First-principles data

Formula & Symmetry & System & Method & Remark & Result & measured \\
\hline
Co3NiGeSi3 & R3 & Ga atom occupying a Ge lattice site, 1 out of 4 & PET-MAD-S 1.6 (machine-learned potential) & - & substitution energy -0.67 eV & - \\
GaAl5N6 & P31m & neutral N vacancy (site 3 of 3), 36-atom host supercell, chemical potentials taken from the elemental phases & RPBE+D3 & doubtful: it includes the strain energy of another functional's geometry & formation energy 5.06 eV & - \\
luzonite-type In3GaAs4 & P-43m & - & DFT-LDA & - & formation energy -0.23 eV/atom & - \\
Mg2CdSe2S & Cmc2_1 & - & MACE-MPA-0 (machine-learned potential) & - & bulk modulus 47 GPa & - \\
neodymium gallium oxide & R-3c & - & MACE-MPA-0 (machine-learned potential) & - & volume 11.8 Å³/atom & NdGaO3 (Pnma): volume 11.44 Å³/atom (diffraction) \\
InGa3TeSe3 & P3m1 & As substituting for Te, 1 in 4 & PBE+D3(BJ) & doubtful: the moment doesn't fit the electron count, so bands are partly filled on this k-mesh & net spin moment of the cell 0.556 μB; largest spin moment on one atom 0.110 μB & - \\
silver indium disulfide & Fdd2 & neutral In self-interstitial, -1% biaxial (110) strain, 32-atom supercell, elemental reference states & DFT-LDA & doubtful: it includes the strain energy of another functional's geometry & formation energy 1.99 eV & - \\
zinc-blende CdTe & F-43m & - & GGA-PBEsol & - & volume 33.8 Å³/atom & volume 34.01 Å³/atom (diffraction) \\
HfZrGe2S8 & P422 & N atom occupying a S lattice site, 12.5% N doping & GGA-PBEsol & - & density of states within about 0.4 eV of the Fermi level 0.254 states/eV per atom & - \\
SrAuAs & Cmcm & Si atom occupying an As lattice site, +3% biaxial strain in the (10-10) plane (indexed on the ordered cell), 1 in 8 & PBEsol+D3(BJ) & - & calculated gap between filled and empty levels 0.000 eV & - \\
manganous sulfide & I-4m2 & neutral S self-interstitial, 32-site supercell, μ_Mn at the Mn-rich limit & r2SCAN+rVV10 & doubtful: it includes the strain energy of another functional's geometry & formation energy 4.39 eV & - \\
GeSb2Se2Te2 & R3m & 2D sheet, 2-layer slab & rev-vdW-DF2 & doubtful & ionization potential 5.24 eV & - \\